{"formula": "UCo2", "sg": "Fd-3m", "xc": "PBEsol", "volume [A^3/atom]": 13.1, "measured": "volume = 14.16 Å³/atom (diffraction)"}
{"formula": "Cs6H4ClF", "sg": "C2/m", "xc": "PBEsol", "average electron effective mass [m_e]": 0.53}
{"formula": "4H-germanium carbide", "sg": "P63mc", "case": "-4.5% axial strain in the [0001] direction", "xc": "r2SCAN", "average electron effective mass [m_e]": 0.33}
{"formula": "LaLuAl2O6", "sg": "R32", "xc": "r2SCAN", "average electron effective mass [m_e]": 1.48}
{"formula": "CoIrGe2", "sg": "P21", "xc": "rSCAN", "theoretical energy gap [eV]": 0.00}
{"formula": "Ti4CoNi3", "sg": "P-1", "case": "P-1 configuration, 50% heteroatomic pairs", "xc": "PBEsol", "E_f [eV per atom]": -0.42}
{"formula": "AgNCO", "sg": "R3m", "xc": "optB88-vdW", "softest optical mode frequency at q = 0 (negative if unstable) [cm⁻¹]": 52.13}
{"formula": "MgPd2Ag", "sg": "Fm-3m", "xc": "OFR2", "volume [A^3/atom]": 15.5}
{"formula": "ZnInGaSe3Te", "sg": "P1", "case": "P1 configuration, 67% heteroatomic pairs", "xc": "HSE06", "crystallographic density D_x [g/cc]": 5.209, "average nearest-neighbour interatomic distance [angstrom]": 2.485, "lattice parameter along the a axis [angstrom]": 7.044, "cell parameter along the b axis [angstrom]": 8.227, "lattice parameter c [angstrom]": 10.91}
{"formula": "Hf6ZrTiO2", "sg": "P4/mmm", "xc": "HSE06", "volume [A^3/atom]": 18.0}
{"formula": "Sr4Zr3O10", "sg": "I4/mmm", "case": "uniaxially strained by +3% along [100], zero transverse strain", "xc": "SCAN", "harmonic mean of the directional hole effective masses [m_e]": 1.515}
{"formula": "Fe5CoPt6", "sg": "Immm", "xc": "EAM (force field)", "volume [A^3/atom]": 12.8}
{"formula": "V2Ru", "sg": "P-3m1", "xc": "rVV10", "theoretical energy gap [eV]": 0.00}
{"formula": "CdZnS2", "sg": "Pna21", "xc": "MS-B86bl", "theoretical lowest direct band-gap energy E_dir [eV]": 1.955}
{"formula": "Fe2Co5Ni", "sg": "I4/mmm", "case": "-3% uniaxial strain along [001], other dimensions held", "xc": "PBEsol", "net spin moment [μ_B/atom]": 1.63}
{"formula": "FeZnTi2O6", "sg": "R3", "xc": "PBEsol", "DOS within ~0.2 eV of E_F [states/eV per atom]": 0.533, "spin polarization ratio near the Fermi energy [%]": -100, "largest single-site spin moment (m_max) [μB]": 3.506}
{"formula": "Ag13In3", "sg": "Amm2", "case": "+1% uniaxial strain along [100]", "xc": "r2SCAN", "lattice parameter along the a axis [angstrom]": 8.487, "cell parameter along the b axis [angstrom]": 8.260, "lattice parameter c [angstrom]": 8.288, "crystallographic density D_x [g/cc]": 9.985, "average nearest-neighbour interatomic distance [angstrom]": 2.885, "shortest In–X distance (X in the first shell) [angstrom]": 2.869}
{"formula": "CaAl2SnO6", "sg": "P-3m1", "xc": "r²SCAN+D3(BJ)", "average electron effective mass [m_e]": 0.44}
{"formula": "C6H8O4", "sg": "P1", "case": "P = 3 GPa", "xc": "rVV10", "remark": "doubtful", "average electron effective mass [m_e]": 2.40}
{"formula": "Hf2AlN", "sg": "R3m", "xc": "r2SCAN", "DOS within ~0.2 eV of E_F [states/eV per atom]": 0.328, "average electron speed at the Fermi level [10⁵ m/s]": 5.566}
{"formula": "Cd3ZnSe4", "sg": "C2/m", "xc": "PBEsol", "DOS within ~0.2 eV of E_F [states/eV per atom]": 0.138}
{"formula": "LaCu6As2", "sg": "P4/mmm", "xc": "HSE06", "DOS within ~0.2 eV of E_F [states/eV per atom]": 0.241}
{"formula": "HfTa", "sg": "Pm-3m", "case": "-2.25% biaxial strain in the (001) plane, other dimensions held", "xc": "r²SCAN-L", "DOS within ~0.2 eV of E_F [states/eV per atom]": 1.798, "average electron speed at the Fermi level [10⁵ m/s]": 4.326, "energy relative to the unstrained structure [meV atom⁻¹]": 19.84, "average in-plane normal stress (+ tensile, − compressive) [GPa]": -7.111}
{"formula": "In3GaP4", "sg": "Amm2", "case": "under biaxial strain of +2.25% in the (001) plane", "xc": "GW (G0W0 from PBE)", "theoretical lowest direct band-gap energy E_dir [eV]": 0.898, "measured": "In0.75Ga0.25P (P63mc): band gap = 1.6 eV (nanostructure, 10 K, photoluminescence assigned to band-to-band emission)"}